| compound | space group | system | theory | remark | result | measured |
|---|---|---|---|---|---|---|
| tetragonal IrRuHfY | I4/mmm | - | HSEsol | - | volume 17.9 Å³ per atom | - |
| rhombohedral NaLaSeTe | R-3m | - | DFT-r2SCAN | - | volume 32.3 Å³ per atom | - |
| tetragonal AuNb2Ti3 | P4/mmm | - | DFT-PBEsol | - | lowest optical phonon at the zone centre (negative if imaginary) 81.45 cm⁻¹ | - |
| cubic Ir4YLa | F-43m | - | DFT-HSE06 | doubtful: it includes the strain energy of another functional's geometry | formation energy -0.81 eV per atom | - |
| tetragonal Mo4W5 | I4/mmm | - | EAM (force field) | - | lowest optical phonon at the zone centre (negative if imaginary) 112.5 cm⁻¹ | - |
| Li2O | Fm-3m | +2.4% biaxial strain in the (110) plane | rigid-ion Morse (force field) | - | volume 8.5 Å³ per atom | unstrained Li2O (Fm-3m): volume = 8.23 Å³/atom (diffraction) |
| alpha-SnS | Pnma | -3% biaxial strain in the (001) plane | MACE-MPA-0 (machine-learned potential) | - | volume 25.6 Å³ per atom | unstrained SnS (Pnma): volume = 24.19 Å³/atom (diffraction) |
| hexagonal ordered Si0.5Sn0.5 | P63mc | -1% equibiaxial strain in (0001) | DFT-HSE06 | - | strain normal to the (0001) plane 0.424 % | - |
| monoclinic PbRhCo2Y2 | C2/m | - | DFT-PBEsol | - | mean distance from the Pb site to its 6 nearest neighbours 2.620 Å | - |
| orthorhombic ordered Sn0.5Ge2.5C | Cmm2 | - | DFT-PBEsol | - | lowest optical phonon at the zone centre (negative if imaginary) 72.76 cm⁻¹ | - |
| rhombohedral ordered Ga0.875Al0.125As0.875P0.125 | R3m | - | DFT-PBEsol | without LO-TO splitting | highest zone-center phonon 375 cm⁻¹ | - |
| Mg2HfIn | C2/m | - | DFT-HSE06 | - | density of states within about 0.4 eV of the Fermi level 0.350 states/eV per atom | - |